First-principles data

LDA+U predicts that Cd_{Zn} in In2MnZnF6 in Fm-3m (substituted fraction x = 1/4) (remark: doubtful: the cells may differ in a second way, such as a distortion that only some of them made, so their differences needn't come from the stated change) has a theoretical largest eigenvalue gap in the neighborhood of the Fermi level of 2.298 eV and a theoretical occupied-unoccupied gap of 2.298 eV.
GW (G0W0 from HSE06) gives BeZn3S4 in P-43m a theoretical largest eigenvalue gap in the neighborhood of the Fermi level of 4.513 eV and a theoretical occupied-unoccupied gap of 4.513 eV.
HSE06 hybrid DFT gives a neutral As-on-In antisite (site 4 of 4) in In4Al2P3As3 in P3m1 (48-atom cell) a theoretical largest eigenvalue gap in the neighborhood of the Fermi level of 0.622 eV and a theoretical occupied-unoccupied gap of 0.622 eV.
r2SCAN+D3(BJ)-ATM gives Cl_{S} in a sheet of MoSSe (substituted fraction x = 1/12) a theoretical largest eigenvalue gap in the neighborhood of the Fermi level of 1.485 eV and a theoretical occupied-unoccupied gap of 0.000 eV.
r2SCAN meta-GGA gives Sn_{Sb} (next to 2 Al, 1 Ga and 1 In) in InGaAlSb3 in Pm (substituted fraction x = 1/12) a theoretical largest eigenvalue gap in the neighborhood of the Fermi level of 0.429 eV and a theoretical occupied-unoccupied gap of 0.000 eV.
DFT-LDA gives NiTa2O6 in P42/mnm (remark: doubtful) a theoretical largest eigenvalue gap in the neighborhood of the Fermi level of 0.643 eV.
HSE06 hybrid DFT gives HgCoC4N4S4 in C2 a theoretical largest eigenvalue gap in the neighborhood of the Fermi level of 3.399 eV, a theoretical occupied-unoccupied gap of 3.399 eV and a maximum spin magnetic moment on a single atom of 2.662 μB.
HSE06 hybrid DFT predicts that Al substituting for In in AgInGeS4 in I-4 (1 in 5) has a theoretical largest eigenvalue gap in the neighborhood of the Fermi level of 2.808 eV and a theoretical occupied-unoccupied gap of 2.808 eV.
HSE06 hybrid DFT gives Ge_{In} (next to 1 As and 3 P) in In2Ga4PAs5 in P3m1 (substituted fraction x = 1/8) a theoretical largest eigenvalue gap in the neighborhood of the Fermi level of 0.370 eV and a theoretical occupied-unoccupied gap of 0.000 eV.
r2SCANh gives In_{Cd} (site 1 of 3) in Mg3Cd3Se2Te4 in P3m1 (substituted fraction x = 1/9) a theoretical largest eigenvalue gap in the neighborhood of the Fermi level of 1.159 eV and a theoretical occupied-unoccupied gap of 0.000 eV.
As measured, undoped Cu2ZnSiS4 (orthorhombic wurtz-stannite, Pmn21) has an optical gap of 3.25 eV (optical band edge). DSH gives C substituting for Si in Cu2ZnSiS4 in Pmn21 (1 in 4) a theoretical largest eigenvalue gap in the neighborhood of the Fermi level of 2.918 eV and a theoretical occupied-unoccupied gap of 2.918 eV.
In the lab, undoped Li2O (Fm-3m) shows a band gap of 8.0 eV. DFT-LDA predicts that Hf substituting for Li in Li2O in Fm-3m (1 in 32) has a theoretical largest eigenvalue gap in the neighborhood of the Fermi level of 3.579 eV and a theoretical occupied-unoccupied gap of 0.000 eV.